Q: What does GGA-PBE give for ordered Si0.5Ge0.5 (Pmma, no. 51) ((001) plane strained biaxially by -1%)?
A: The volume is 21.8 Å³ per atom.

When NaCl (Fm-3m) at ambient pressure is measured, the volume is 22.43 Å³/atom (diffraction).
Q: What does GGA-PBEsol give for NaCl (at 2 GPa)?
A: The volume is 20.5 Å³ per atom.

Q: What does GGA-PBEsol give for HfNbN (P4/nmm, no. 129)?
A: The volume is 13.8 Å³ per atom.

Task: estimate the PBE+D3 result for GaAl2P2As (I-4m2, no. 119).
Answer: volume 21.6 Å³ per atom

Q: What does PET-MAD-S 1.6 (machine-learned potential) give for NbMoN2 (Imm2, no. 44)?
A: The volume is 10.4 Å³ per atom.

In experiments on CdTe (F-43m), the volume is 34.01 Å³/atom (diffraction).
Task: estimate the GGA-PBEsol result for CdTe.
Answer: volume 34.4 Å³ per atom

When CaCd2P2 (P-3m1) is measured, the volume is 22.28 Å³/atom (diffraction).
Task: estimate the GGA-PBEsol result for CaCd2P2 (P-3m1, no. 164).
Answer: volume 21.7 Å³ per atom

Measurements on Ag (Fm-3m) find a volume of 16.87 Å³/atom (diffraction).
Q: What does MEAM (force field) give for body-centered cubic Ag?
A: The volume is 16.5 Å³ per atom.

When unstrained Li3Sb (Fm-3m) is measured, the volume is 17.64 Å³/atom (diffraction).
Task: estimate the revTPSS result for β-Li3Sb (uniaxially strained by +1% along [111]).
Answer: volume 17.2 Å³ per atom

Task: estimate the GGA-PBEsol result for SiSn (P-6m2) (-0.8% biaxial strain in the (0001) plane).
Answer: volume 26.5 Å³ per atom

Task: estimate the PET-OMat-S (machine-learned potential) result for VMoN2 (Imm2, no. 44).
Answer: volume 9.4 Å³ per atom

In experiments on unstrained ZnO (P63mc), the volume is 11.80 Å³/atom (diffraction).
Task: estimate the GGA-PBEsol result for ZnO (F-43m) (-1% uniaxial strain along [001]).
Answer: volume 11.8 Å³ per atom

As measured, unstrained CuAlO2 (R-3m) has a volume of 10.04 Å³/atom (diffraction).
Q: What does PET-OMAD-S (machine-learned potential) give for delafossite CuAlO2 (R-3m) (-0.75% uniaxial strain along [11-20])?
A: The volume is 9.9 Å³ per atom.

Q: What does PET-OMat-S (machine-learned potential) give for TiAgCu2 (I-4m2)?
A: The volume is 14.5 Å³ per atom.

In the lab, AgAl (R-3m) shows a volume of 17.18 Å³/atom (diffraction).
Task: estimate the PET-OMAD-S (machine-learned potential) result for AgAl (P3m1).
Answer: volume 16.3 Å³ per atom

In experiments on NbN (P-6m2) at ambient pressure, the volume is 10.44 Å³/atom (diffraction).
Q: What does GGA-PBE give for WC-type NbN (at 1.5 GPa)?
A: The volume is 10.9 Å³ per atom.

In the lab, MoP (P-6m2) at ambient pressure shows a volume of 14.35 Å³/atom (diffraction).
Q: What does GGA-PBE give for MoP (P-6m2, no. 187) (at 4 GPa)?
A: The volume is 14.3 Å³ per atom.

Experimentally, LiCl (Fm-3m) has a volume of 17.00 Å³/atom (diffraction).
Task: estimate the PET-MAD-S 1.6 (machine-learned potential) result for B1 LiCl.
Answer: volume 16.8 Å³ per atom

Q: What does r²SCAN give for NbZr3N4 (P4/mmm, no. 123)?
A: The volume is 11.7 Å³ per atom.

Measurements on LiGa (Fd-3m) find a volume of 14.54 Å³/atom (diffraction).
Q: What does GGA-PBEsol give for LiGa (Fd-3m)?
A: The volume is 14.6 Å³ per atom.

In experiments on unstrained GaAs (F-43m), the volume is 22.59 Å³/atom (diffraction).
Task: estimate the GGA-PBE result for zinc-blende GaAs (F-43m) (+2.4% biaxial strain in the (001) plane).
Answer: volume 24.6 Å³ per atom

In experiments on TiAl2 (Cmmm), the volume is 16.09 Å³/atom (diffraction).
Task: estimate the GGA-PBE result for TiAl2 (P-3m1, no. 164).
Answer: volume 16.7 Å³ per atom

Task: estimate the LDA result for VW (Pm-3m, no. 221).
Answer: volume 13.8 Å³ per atom

Q: What does PET-OMAD-S (machine-learned potential) give for ordered Ga0.25Al0.75N (P-4m2, no. 115) (uniaxially strained by +3% along [001])?
A: The volume is 10.8 Å³ per atom.